DFT results

According to PET-OMat-S (machine-learned potential), trigonal Ga2AlN3 (No. 156) has a K0 of 175 GPa.

At the PBEsol level, tetragonal NiCo2Fe3 (No. 123) shows a unit cell dimension a of 2.851 Å, a length of lattice vector c of 8.197 Å, a D_calc of 8.579 g/cm³, an avg. NN distance rNN of 2.430 Å, a shortest Co–neighbor distance in the first coordination shell of 2.426 Å and a distance from cobalt to the furthest atom in its first coordination sphere of 2.851 Å.

At the LAK level, orthorhombic Ti2SnPb3O9 (No. 65) (remark: doubtful: it includes the strain energy of another functional's geometry) shows an enthalpy of formation of -2.34 eV per atom.

According to GFN1-xTB (tight binding), In2GaN3 (P3m1) has a cell volume per atom of 15.7 A^3/atom.

According to HSE06, orthorhombic VMnBa2O6 (No. 25) has a highest spin moment of any atom of 3.255 μ_B.

At the PBE level, Pb2TiSnO6 (Pmm2) (+1.5% biaxial strain in the (100) plane, other dimensions held) shows an E_strain of 3.518 meV per atom and a mean in-plane stress σ∥ (positive = tensile) of 2.978 GPa.

According to PBEsol, trigonal NiGe2 (No. 164) has a DOS near EF (about ±0.2 eV) of 0.352 states/eV per atom.

According to PET-OMat-S (machine-learned potential), Fe3CoMnNi (P4mm) (+2.4% shear strain between [001] and [110]) has an E_strain of 5.742 meV per atom and a shearing stress of 3.639 GPa.

At the PBEsol level, tetragonal In4Au3 (No. 139) shows a DOS near EF (about ±0.2 eV) of 0.293 states/eV per atom.

According to SevenNet-l3i5 (machine-learned potential), cubic NaSbP2 (No. 227) (remark: without LO-TO splitting) has a maximum zone-center phonon frequency (no LO-TO splitting) of 357 1/cm.

According to r2SCAN, diopside (MgCaSi2O6) (No. 15) has an average electron effective mass of 0.45 m0.

According to r2SCAN, triclinic InAl2Sc3N6 (No. 2) (36% unlike-species pairs, P-1 ordering) has a configurational energy (Cm ordering taken as zero) of -6.825 meV per atom.

At the PET-MAD-S 1.6 (machine-learned potential) level, rhombohedral NbTaLi2O6 (No. 146) shows a cell volume per atom of 10.5 A^3/atom.

According to r2SCAN, trigonal Al2Nb3Ti3C4 (No. 164) ((0001)-plane biaxial strain: +3%) has a calculated VBM–CBM gap of 0.00 eV.

At the PBEsol level, orthorhombic Ni3Cs2P2I2 (No. 42) shows a distance from cesium to the furthest atom in its first coordination sphere of 3.893 Å.

According to PBEsol, orthorhombic ordered Hf0.5Ti0.5B (No. 26) ((001)-plane biaxial strain: -3%) has a unit cell dimension a of 3.028 Å, a b-axis lattice constant of 4.595 Å, a length of lattice vector c of 6.386 Å, a D_calc of 9.268 g/cm³, an avg. NN distance rNN of 2.087 Å and a shortest Hf–neighbor distance in the first coordination shell of 2.417 Å.

At the LDA level, orthorhombic K2Se3 (No. 36) (-3% biaxial (010) strain at constant perpendicular cell length) shows an avg. NN distance rNN of 2.725 Å, a shortest K–neighbor distance in the first coordination shell of 3.160 Å and a distance from potassium to the furthest atom in its first coordination sphere of 3.622 Å.

At the PBEsol level, Al2NiO4 spinel (-1.5% [110] uniaxial strain) shows a magnetic moment of 0.29 μB per atom.

At the PBE level, monoclinic Ti3CN2 (No. 12) (Immm-ordered) shows a calculated VBM–CBM gap of 0.00 eV.

At the LDA level, hexagonal GaB5N6 (No. 189) shows an average electron effective mass of 0.96 m0.

At the LDA level, BP (P-6m2) shows a cell volume per atom of 15.6 A^3/atom. As measured, BP (F-43m) has a volume of 11.77 Å³/atom (diffraction).

According to r2SCAN, orthorhombic ordered Hf0.75Zr0.25O2 (No. 65) (remark: without LO-TO splitting) has a maximum zone-center phonon frequency (no LO-TO splitting) of 711 1/cm.

According to MACE-MPA-0 (machine-learned potential), tetragonal Al2Co6C (No. 123) has a frequency of the lowest Γ-point optical mode (negative values denote imaginary frequencies) of 122.0 1/cm.

According to PET-OMat-S (machine-learned potential), monoclinic Al3Ag2Co2 (No. 8) (+2% [001] uniaxial strain) has a cell volume per atom of 14.8 A^3/atom.

According to PBE+D3(BJ), WReS2Te2 (P-6m2) has a unit cell dimension a of 3.236 Å, a length of lattice vector c of 13.12 Å, a D_calc of 9.618 g/cm³ and an avg. NN distance rNN of 2.566 Å.

According to HSE06, Al6MoO12 (R-3) (+3.38% shear strain between [11-20] and [1-100]) has a calculated VBM–CBM gap of 3.65 eV.

At the PBEsol level, a sheet of MoSSe (remark: without LO-TO splitting) shows a maximum zone-center phonon frequency (no LO-TO splitting) of 439 1/cm.

According to HSE06, rhombohedral TiCaO3 (No. 160) has a calculated minimum direct energy gap of 4.582 eV. Measurements on TiCaO3 (orthorhombic perovskite, Pnma) find a smallest direct gap of 3.5 eV (Gamma-Gamma, approximate).

At the r²SCAN+rVV10 level, orthorhombic BiLi2SbS4 (No. 51) (at a pressure of 0.5 GPa) shows a cell volume per atom of 20.4 A^3/atom.

According to PBE, KYF4 (R-3m) (+1.5% shear strain between [0001] and [1-100]) has a frequency of the lowest Γ-point optical mode (negative values denote imaginary frequencies) of 86.34 1/cm.

According to PBE, tetragonal ordered Ti0.5Zr0.5O2 (No. 115) has a cell volume per atom of 10.8 A^3/atom.

According to PBEsol, HfZrPtAl (F-43m) (on the lattice of HfZrNiAl) has an avg. NN distance rNN of 2.800 Å and an average Pt-site bond length (8 nearest neighbors) of 2.800 Å.